First-principles data

formula & space group & case & theory & remark & result & experimental value \\
\hline
AlScLa$_2$O$_6$ & No. 87 & - & PET-OMat-S (machine-learned potential) & - & lowest q = 0 optical phonon frequency ν$_{opt}$ (minus sign if imaginary) -113.2 cm-1 & - \\
RhNb & No. 51 & +2% uniaxial strain along [010] & PBEsol & - & average DOS within approximately ±0.2 eV of the Fermi level 1.054 states/eV per atom; mean magnitude of the group velocity on the Fermi surface 3.886 10⁵ m/s; E$_{strain}$ 4.909 meV per atom; uniaxial stress σ (positive in tension) 4.914 GPa & - \\
Ga$_2$SeS & No. 156 & - & HSE06@PBE & - & calculated E$_g$ 1.81 eV & - \\
MnInSrO$_4$ & No. 107 & - & r2SCAN & not the ground state & magnetization M 0.56 μ_B/atom & - \\
AlGaO$_3$ & No. 161 & - & PBEsol & - & ΔH$_f$ -2.55 eV/atom & - \\
RuCoNi3Al5 & Amm2 & +3% uniaxial strain along [010], other dimensions held & PBE & - & magnetization M 0.09 μ_B/atom & - \\
TiRu & No. 221 & on the lattice of RuAl & revPBE+SOC & - & average DOS within approximately ±0.2 eV of the Fermi level 0.251 states/eV per atom; mean magnitude of the group velocity on the Fermi surface 7.845 10⁵ m/s & - \\
SnVSe$_4$ & - & isolated sheet, -0.5% uniaxial strain in its plane, at right angles to a shortest lattice vector & PBEsol & - & calculated E$_g$ 0.00 eV & - \\
Pb5C4Ge & P3m1 & - & SCAN & doubtful: it includes the strain energy of another functional's geometry & ΔH$_f$ 1.31 eV/atom & - \\
Pd$_4$S (tetrapalladium sulfide) & No. 114 & - & AM05 & - & average DOS within approximately ±0.2 eV of the Fermi level 0.541 states/eV per atom & - \\
Zn$_2$Hg$_2$PbO$_5$ & No. 12 & - & PW91 & doubtful: the gap is so narrow that the bands may be crossed or inverted & calculated E$_g$ 0.12 eV & - \\
ReWO$_6$ & No. 123 & on the lattice of WMoO6 & r2SCAN & - & average DOS within approximately ±0.2 eV of the Fermi level 0.166 states/eV per atom & - \\
Sc$_5$Y$_2$N$_7$ & No. 166 & -1.5% biaxial strain in the (0001) plane & r2SCAN & - & a-axis length 3.221 angstrom; c lattice constant 56.43 angstrom; mass per unit volume 4.918 g/cm³; average nearest-neighbour interatomic distance 2.281 angstrom; shortest center-to-vertex distance in the N coordination polyhedron 2.266 angstrom; maximum first-shell N–neighbour separation r$_{max}$ 2.365 angstrom & - \\
Sn$_2$Se$_3$Te & No. 164 & - & r2SCAN+D3(BJ) & - & average DOS within approximately ±0.4 eV of the Fermi level 0.164 states/eV per atom & - \\
BiGaPd$_3$S$_2$ & No. 166 & - & SevenNet-l3i5 (machine-learned potential) & without LO-TO splitting & highest optical phonon frequency at Γ 307 cm-1 & - \\
LaLuO$_3$ (lanthanum lutetium oxide) & No. 156 & - & PBEsol & - & c$_{44}$ 73.47 GPa; Voigt-Reuss-Hill Poisson ratio ν$_{VRH}$ 0.397; polycrystalline longitudinal elastic wave velocity v$_l$ 4.565 km s⁻¹; v$_t$ (polycrystal) 1.885 km s⁻¹; Debye temperature Θ$_D$ from the average sound velocity 262.8 K & - \\
HfB (hafnium monoboride) & No. 225 & on the lattice of HfC & r2SCAN & - & bulk elastic modulus 278 GPa & - \\
InB$_2$AlN$_4$ & No. 156 & - & HSE06@PBE & - & calculated E$_g$ 1.67 eV & - \\
Ga$_3$InSeS$_3$ & No. 156 & +1.6% biaxial strain in the (0001) plane & LDA & - & calculated minimum vertical band gap 0.707 eV & - \\
In$_2$O$_3$ (indium oxide) & No. 60 & +4.5% shear strain between [010] and [100] & MACE-MPA-0 (machine-learned potential) & - & E$_{strain}$ 5.744 meV per atom; shearing stress (τ) 3.188 GPa & - \\
CuMnSb & I-4m2 & -2% uniaxial strain along [001] & PBEsol & - & average DOS within approximately ±0.4 eV of the Fermi level 0.404 states/eV per atom; maximum site-projected spin moment 3.819 μB; E$_{strain}$ 1.682 meV per atom; uniaxial stress σ (positive in tension) -1.643 GPa & unstrained CuMnSb (F-43m): ordered moment = 3.8 μB (single crystal, for Mn, single-crystal neutron diffraction at low temperature) \\
CuO (cupric oxide) & - & isolated sheet, on the lattice of SnO & PBEsol & - & average nearest-neighbour interatomic distance 1.911 angstrom; separation of the outermost nuclei along the surface normal 0.548 angstrom; average nearest-neighbor distance at the 4-coordinate Cu site 1.911 angstrom & - \\
SnHgMn$_2$ & No. 47 & - & PBE & not the ground state & mass per unit volume 9.826 g/cm³; average nearest-neighbour interatomic distance 2.900 angstrom; a-axis length 3.110 angstrom; lattice parameter b 3.880 angstrom; c lattice constant 6.011 angstrom; average nearest-neighbor distance at the 10-coordinate Sn site 2.917 angstrom & - \\
RuO$_2$ (ruthenium dioxide) & No. 205 & - & PET-OMat-S (machine-learned potential) & - & Voigt–Reuss–Hill shear modulus 141.7 GPa; E$_{VRH}$ 361.2 GPa; c$_{11}$ 449.6 GPa; c$_{12}$ 176.1 GPa; c$_{44}$ 145.1 GPa; Voigt-Reuss-Hill Poisson ratio ν$_{VRH}$ 0.275 & C44 = 144 GPa (cubic Pa-3, Brillouin scattering) \\
RbGeI3 & Pm-3m & - & RPBE & - & bulk elastic modulus 15 GPa & - \\
ZnCr$_2$O$_4$ (zinc chromite) & No. 141 & - & rigid-ion Morse (force field) & doubtful & bulk elastic modulus 197 GPa & ZnCr2O4 (spinel, Fd-3m): bulk modulus = 183.1 GPa \\
2H-WSSe & No. 186 & - & PBE+D3(BJ) & - & a-axis length 3.216 angstrom; c lattice constant 12.43 angstrom; mass per unit volume 8.795 g/cm³; average nearest-neighbour interatomic distance 2.452 angstrom & - \\
Zr$_2$SnSrO$_6$ & No. 123 & at 4 GPa & PW91 & - & calculated E$_g$ 2.95 eV & - \\
SiGe & No. 51 & +1.2% uniaxial strain along [001] & PBEsol & - & average volume per atom 21.6 Å3/atom & - \\
WFeSr$_3$O$_7$ & No. 107 & - & TPSS & doubtful & average DOS within approximately ±0.4 eV of the Fermi level 0.321 states/eV per atom; spin polarisation in the vicinity of the Fermi level -47.61 % & - \\
matlockite-type SrFBr & - & - & PBE+D3+SOC & - & electron band mass 0.52 m₀ & - \\
SiC (silicon carbide) & No. 166 & - & PBEsol & - & Voigt–Reuss–Hill shear modulus 159.7 GPa; E$_{VRH}$ 377.9 GPa; c$_{11}$ 466.1 GPa; c$_{12}$ 80.32 GPa; c$_{13}$ 49.00 GPa & SiC (phase not stated): shear modulus = 168 GPa (298 K), Young's modulus = 400 GPa (whisker) \\